Calculated properties

formula	space group	case	method	remark	result	experiment
Pd6SiSb2	P31m	-	rMS-RPBEl	-	average DOS within approximately ±0.4 eV of the Fermi level 0.347 states/eV per atom	-
La3Rh9P2	P-3m1	-	DFT (r2SCAN)	-	average DOS within approximately ±0.4 eV of the Fermi level 0.601 states/eV per atom	-
RhPtGa4	P4/mmm	-	optB88-vdW	-	average DOS within approximately ±0.4 eV of the Fermi level 0.451 states/eV per atom	-
MnB2	P6/mmm	-	MS1	-	average DOS within approximately ±0.4 eV of the Fermi level 0.160 states/eV per atom; maximum spin magnetic moment on a single atom 2.687 Bohr magnetons	ordered moment = 2.6 μB (powder, for Mn, neutron diffraction)
Sn5Ge4Si3	Cm	neutral Si vacancy (next to 3 Ge and 1 Si), 36-atom cell	optB88-vdW	-	average DOS within approximately ±0.4 eV of the Fermi level 0.181 states/eV per atom	-
W3VS7Se	Pm	neutral sulfur vacancy defect (site 3 of 7), 24-atom cell	vdW-DF-cx	-	average DOS within approximately ±0.4 eV of the Fermi level 0.289 states/eV per atom; total spin moment ms of the cell 0.003 Bohr magnetons; maximum spin magnetic moment on a single atom 0.002 Bohr magnetons	-
TiMoS2Se2	P3m1	neutral fluorine interstitial, 24-atom cell	DFT (LDA)	doubtful: the cell, or its vacuum, may be too small for this result	average DOS within approximately ±0.4 eV of the Fermi level 0.223 states/eV per atom	-
Hf2MnPd9	P4/mmm	Nb substituting for Hf, 1 in 4	hybrid DFT (HSE06)	-	average DOS within approximately ±0.4 eV of the Fermi level 0.198 states/eV per atom; spin polarisation in the vicinity of the Fermi level 8.09 %; total spin moment ms of the cell 9.185 Bohr magnetons; maximum spin magnetic moment on a single atom 4.534 Bohr magnetons	-
Pd2Au8Ag	C2/m	-	DFT (LDA)	-	average DOS within approximately ±0.4 eV of the Fermi level 0.323 states/eV per atom	-
Rh5Sn3	Cmmm	tin-site antimony (8-fold site), 1 in 12	r2SCAN+SOC	-	average DOS within approximately ±0.4 eV of the Fermi level 0.478 states/eV per atom	-
AuAg2	I4/mmm	neutral silver-on-gold antisite, 27-atom cell	hybrid DFT (HSE06)	-	average DOS within approximately ±0.4 eV of the Fermi level 0.249 states/eV per atom	-
LaAg4Sn	F-43m	-	DFT (r2SCAN)	-	average DOS within approximately ±0.4 eV of the Fermi level 0.501 states/eV per atom	-